{"compound": "CeHfO8Sr4", "space_group": "P2/m", "method": "r²SCAN", "cell volume per atom [A^3/atom]": 16}
{"compound": "CoF2", "space_group": "Pnma", "observed": "CoF2 (P42/mnm): volume = 11.69 Å³/atom (diffraction)", "method": "r²SCAN+U", "cell volume per atom [A^3/atom]": 12}
{"compound": "CmTaO4", "space_group": "C2/c", "method": "r²SCAN", "cell volume per atom [A^3/atom]": 13}
{"compound": "BaScSe3", "space_group": "C2/m", "method": "r²SCAN+rVV10", "cell volume per atom [A^3/atom]": 29}
{"compound": "Hf3In2Ti3", "space_group": "Pmmm", "method": "r²SCAN", "cell volume per atom [A^3/atom]": 20}
{"compound": "FeIO6Sr", "space_group": "P312", "method": "r²SCAN", "cell volume per atom [A^3/atom]": 14}
{"compound": "CaLa2Te3", "space_group": "Immm", "method": "r²SCAN+rVV10", "cell volume per atom [A^3/atom]": 33}
{"compound": "CaCl8Li2Mn", "space_group": "P-1", "method": "r²SCAN+U+rVV10", "cell volume per atom [A^3/atom]": 23}